Calculated properties

B2 RuGa (Pm-3m) was studied in vdW-DF-cx, where its energy of formation equals -0.3 eV per atom. In the lab, RuGa (Pm-3m) shows a formation enthalpy of -70.8 kJ/mol (give or take 0.024, by direct synthesis calorimetry).

potassium silver vanadium sulfide (K$_{2}$AgVS$_{4}$) (Fddd) was studied in HSE06+D3, where its energy of formation equals -1.0 eV per atom.

gallium tin sulfide (Ga$_{4}$SnS$_{7}$) (Pc) was studied in PBEsol, where its energy of formation equals -0.7 eV per atom.

InTe (Fm-3m) was studied in vdW-DF2, where its energy of formation equals -0.3 eV per atom. As measured, InTe (I4/mcm) has a formation enthalpy of -71.2 kJ/mol, or -0.369 eV/atom (298.15 K, direct synthesis in a calorimetric bomb).

Within BLYP, galena (lead monosulfide) (Fm$\bar{3}$m) is found to have an energy of formation of -0.6 eV per atom. When it is measured, the formation enthalpy is -100.4 kJ/mol (298 K).

Within PBE0, Zn2GeO4 (R-3) is found to have an energy of formation of -1.7 eV per atom.

Within revPBE+D3, As$_{2}$Cd$_{4}$I$_{3}$ (Pa$\bar{3}$) is found to have an energy of formation of -0.3 eV per atom.

CsVO$_{3}$ (cesium vanadium trioxide) (Pbcm) was studied in LAK, where its energy of formation equals -2.6 eV per atom.

AlCu$_{2}$Mn Heusler alloy (Fm$\bar{3}$m) was studied in BEEF-vdW, where its energy of formation equals -0.2 eV per atom.

GeIn$_{2}$Li$_{2}$Se$_{6}$ (Cc) was studied in optB86b-vdW, where its energy of formation equals -0.7 eV per atom.

Ruddlesden-Popper distrontium titanate was studied in optB88-vdW, where its energy of formation equals -3.4 eV per atom. In experiments on it, the formation enthalpy is -2288 kJ/mol, or -3.387 eV/atom (298 K, Kubaschewski's thermochemical tables).

Within SCAN, wurtzite GaN (P63mc) is found to have an energy of formation of -0.6 eV per atom. As measured, GaN (P63mc) has a formation enthalpy of -0.817 eV/atom (N2 equilibrium pressure).

rock-salt lithium chloride (Fm$\bar{3}$m) was studied in MACE-MPA-0 (a learned potential that was trained on PBE), at its own relaxed structure and not DFT's, where its energy of formation equals -1.8 eV per atom. In experiments on LiCl (Fm-3m), the formation enthalpy is -408.27 kJ/mol (powder, 298.15 K, solution calorimetry).

α-BIBO (C2) was studied in PBE (remark: it relaxed far from the starting structure), where its energy of formation equals -2.1 eV per atom.

perovskite KNiF3 (Pm-3m) was studied in r2SCAN, where its energy of formation equals -2.6 eV per atom.

LiSrAlF$_{6}$ (lithium strontium hexafluoroaluminate) (P$\bar{3}$1c) was studied in B3LYP, where its energy of formation equals -3.9 eV per atom.